First-principles data

* triclinic C1 Cu2 Se3 (space group P1): r2SCAN+rVV10 density ρ 5.47 g/cm^3, formation energy with respect to competing phases 59 meV per atom, cohesive energy of the solid 4.09 eV per atom, DOS at the Fermi level 0.27 per eV per atom
* triclinic Bi1 O4 Pt1 (space group P-1): r2SCAN+rVV10 volume 12.9 A^3/atom
* trigonal C3 Cr6 Ga1 Li1 Mg1 (space group P312): r2SCAN meta-GGA largest site-resolved magnetic moment 2.09 Bohr magnetons, saturation magnetic polarisation Js 0.00 T, absolute DOS spin polarization at EF 0.00 %, energy gain of the FM state over the most stable alternative spin configuration -96 meV per magnetic atom
* monoclinic B2 Be1 O4 (space group Cc): r2SCAN meta-GGA magnetic moment 0.00 μB/atom
* YNiPt (space group Imma): r2SCAN meta-GGA shear modulus 66 GPa, Young's modulus (Y) 174 GPa
* orthorhombic O3 Sr1 Tc1 (space group Cmc2_1): r2SCAN meta-GGA density ρ 6.16 g/cm^3, formation energy with respect to competing phases 22 meV per atom, cohesive energy of the solid 5.72 eV per atom
* monoclinic N6 Nb1 Ta1 Zr4 (space group Pm): a learned potential, quasi-harmonic to first order, on a structure that the potential relaxed and DFT didn't αL (directional avg., 300 K, ML potential) 5.3 ppm/K, mean αL (ML potential, 300–1000 K) 6.4 ppm/K, average Grüneisen parameter at 300 K from a machine-learning potential 1.66, (∂P/∂T)_V at 300 K from a machine-learned interatomic potential 4.54 MPa/K
* tetragonal Cu1 V1 (space group P4/nmm): r2SCAN meta-GGA largest site-resolved magnetic moment 1.36 Bohr magnetons, saturation magnetic polarisation Js 0.00 T, absolute DOS spin polarization at EF 0.00 %, energy gain of the FM state over the most stable alternative spin configuration -59 meV per magnetic atom
* monoclinic As1 Fe1 Ge3 Ni3 (space group Pm), double counting: fixed, bands: r2scan, kelvin: 600: r2SCAN+DMFT at 600 K with a fixed double counting magnetic-ion character at the poorer band edge in DMFT, set to 0 if gapless or if a wide band determines the gap 0.00 %
* Ba2SmMgN3 (space group P4/mmm): r2SCAN meta-GGA formation energy per atom -0.67 eV per atom
* NaLi3Hg2O4 (space group Pm): a learned potential, on a structure that the potential relaxed and DFT didn't volume of the MLFF-optimized structure without DFT optimization 14.11 A^3/atom, MLFF formation energy E_form of the MLFF-optimised structure without DFT re-optimisation -1.429 eV per atom, ML-potential decomposition energy (negative if stable, structure relaxed by the potential and not by DFT) 39 meV per atom
* hexagonal O4 Ti1 V2 (space group P6_3mc): r2SCAN+U shear modulus 61 GPa, Young's modulus (Y) 162 GPa
* LiNbO3-type manganese metastannate, (0001) surface plane: r2SCAN meta-GGA surface energy 0.79 J/m2
* rhombohedral O8 Rh4 Tc1 (space group R-3m), u: 2.0, j: 0.58, double counting: following, bands: r2scan, kelvin: 600: r2SCAN+DMFT at 600 K with U = 2 eV and J = 0.58 eV magnetic-ion character at the poorer band edge in DMFT, set to 0 if gapless or if a wide band determines the gap 24 %
* tetragonal copper(II) aluminate (CuAl2O4) (space group I4_1/amd): r2SCANh volume 9.2 A^3/atom; vs expt.: CuAl2O4 (Fd-3m): volume = 9.40 Å³/atom (diffraction)
* trigonal manganese ditelluride (MnTe2) (space group P-3m1): r2SCAN+rVV10 largest site-resolved magnetic moment 3.68 Bohr magnetons, saturation magnetic polarisation Js 0.46 T, absolute DOS spin polarization at EF 68 %, energy gain of the FM state over the most stable alternative spin configuration 72 meV per magnetic atom; vs expt.: MnTe2 (Pa-3): ordered moment = 4.28 μB (for Mn, at 4 K)